{"formula": "chalcostibite CuSbS2", "xc": "PBE+D3(BJ)", "calculated minimum direct energy gap [eV]": 0.761, "observed": "smallest direct gap = 1.41 eV (orthorhombic chalcostibite, powder, UV-VIS-NIR diffuse reflectance)"}